Computed values

| Formula | Space group | System | Theory | Remark | Result | experimental value |
|---|---|---|---|---|---|---|
| LaAg3O6 | C2/m | - | DFT (r2SCAN) | - | incompressibility 94 GPa | - |
| Co$_3$RhSn$_3$Ge$_3$Te$_6$ | R-3 | (10-11) slab, spin-restricted | DFT (r2SCAN) | may be polar | surface formation energy 0.69 J/m^2 | - |
| YbTe | Fm-3m | - | r2SCAN+rVV10 | - | mass density 8.27 g/cm3; ΔE vs. competing phases -224 meV/atom; cohesive energy 4.21 eV per atom | - |
| Sn$_3$SbAs$_2$ | I4/mmm | (110) slab | r2SCAN+rVV10 | - | surface formation energy 0.48 J/m^2 | - |
| CsCu$_3$In$_6$SiTe$_{13}$ | R3 | temperature: 300, mass of: Cs, mass: 204.4 | Boltzmann equation in PET-MAD, on a structure that the potential relaxed and DFT didn't, with Cs's mass set to 204.4 | - | proportion of lattice thermal conductivity due to intermode tunnelling at 300 K (Boltzmann transport, ML interatomic potential, modified mass for one element) 9.58 %; Γ$_{4ph}$/Γ$_{total}$ of heat-carrying modes (300 K, MLIP-based BTE, modified mass for one element) 10.2 %; κ-weighted median phonon MFP at 300 K with mass substitution on one element (Boltzmann transport, ML force field) 66.2 nm; κ$_{lat}$(300 K) along the a axis from the BTE with MLIP force constants and mass substitution on one element 0.96 W/(m·K); κ$_L$ along b at 300 K (BTE, MLIP, one element's mass modified) 0.96 W/(m·K); κ$_{lat}$,c (300 K, BTE, ML potential, mass substitution on one element) 0.90 W/(m·K) | - |
| Rb$_3$K$_3$NaMg$_7$H$_8$F$_{13}$ | Pmm2 | - | DFT (r2SCAN) | - | net magnetic moment μ 0.00 μB per atom | - |
| Mg$_3$As$_2$ | Ia-3 | - | HSE06 with spin-orbit coupling where it matters, at 300 K | - | m*$_{DOS}$,h (HSE06) 1.70 m₀ | - |
| rock-salt NbC | Fm-3m | - | r2SCAN, harmonic | - | softest optical mode frequency at the Γ point (r2SCAN, negative for an unstable mode) 512 1/cm; highest optical phonon frequency at the Gamma point calculated with r2SCAN without LO/TO splitting 512 1/cm; softest cell-doubling zone-boundary phonon in r2SCAN (imaginary frequencies given as negative) 87 1/cm; max. imag. phonon freq. (r2SCAN, listed as negative, 0 if none) 0 1/cm; phonon cutoff frequency from r2SCAN 649 1/cm; r²SCAN mean phonon frequency 376 1/cm | zone-centre TO phonon = 17 THz, or 567 cm⁻¹ (zone-centre optical mode, TO and LO not distinguished) |
| KLiZn2As2 | P-3m1 | - | r2SCAN+rVV10 | - | incompressibility 43 GPa | - |
| akimotoite (MgSiO$_3$) | - | (11-23) slab | DFT (r2SCAN) | - | surface formation energy 1.26 J/m^2 | - |
| Cs3AlBi2(20-1) surface | C2/m, No. 12 | - | r2SCAN+rVV10 | - | ionization energy 2.51 eV | - |
| LiZrSe$_2$ | I4$_1$/amd | - | DFT (r2SCAN) | - | polarization-dependent reflectance difference (555 nm) 4 points | - |
| In$_2$Al$_3$BiSb$_4$ | R3m | wavelength: 980, thickness: 1000, diameter: 20, bias: 1, gap: HSE06, bands: hse06, electron mobility: 3200, hole mobility: 50 | HSE06, with r2SCAN's spin-orbit correction | with an input set by hand | computed band gap energy E$_g$ of the photodiode material 0.71 eV | - |
| NiTe$_2$ | Pa-3 | - | DFT (r2SCAN) | - | mass density 7.70 g/cm3; cohesive energy 3.23 eV per atom; DOS at the Fermi level 0.16 per eV per atom | NiTe2 (melonite, P-3m1): density = 7.575 g/cm³ (X-ray density) |
| CuSi$_2$P$_3$ | P3$_1$ | - | DD-r2SCANH with spin-orbit coupling | - | offset of the lowest direct gap above the band gap computed with DD-r²SCANH 0.31 eV | - |
| TiNiGe | Pnma | - | DFT (r2SCAN) | - | rms Fermi velocity 2.22 10⁵ m/s | - |
| AlWO$_4$ | C2/m | - | r2SCAN+U+rVV10 | - | volume per atom 9.9 Å³/atom | volume = 9.78 Å³/atom (diffraction) |
| Cs$_2$Si$_2$O$_3$Se$_2$ | P-43m | temperature: 300 | DFT (r2SCAN) | - | phonon thermal conductivity along the c axis at 300 K from r2SCAN Boltzmann transport calculations 0.42 W/(m·K) | - |
| Tl2TiTa2WO11 | C2/c | (100) surface | DFT (r2SCAN) | perhaps lowered by a distortion | surface formation energy 0.74 J/m^2 | - |
| Pd$_5$TlAs | P4/mmm | - | r2SCAN+rVV10 | - | mass density 11.70 g/cm3; ΔE vs. competing phases 107 meV/atom; cohesive energy 4.23 eV per atom; DOS at the Fermi level 0.23 per eV per atom | - |
| GdAu$_3$O$_6$ | I4$_1$/a | gap: HSE06, wavelength: 589, thickness: 500 | r2SCAN with independent particles and HSE06's gap, at 589 nm | - | real part of the refractive index at 589 nm (provided the direct gap exceeds the photon energy) 2.54; birefringence at 589 nm (if below the direct band gap) 0.224 | - |
| Tl$_2$MoS$_4$ | Pnma | - | r2SCAN+rVV10 | - | mass density 5.53 g/cm3; ΔE vs. competing phases 45 meV/atom; cohesive energy 3.86 eV per atom | - |
| Ca$_2$Y$_3$N$_4$ | R-3m | - | DFT-PBEsol | - | mass density 4.36 g/cm3; ΔE vs. competing phases 9 meV/atom; DOS at the Fermi level 0.11 per eV per atom | - |
| Mg$_3$NbNi$_8$Ga$_4$ | Pm-3m | - | a learned potential, Reuss's bound at 300 K, on a structure that the potential relaxed and DFT didn't | - | MLIP-predicted bulk modulus (Reuss average) at 300 K 129.3 GPa | - |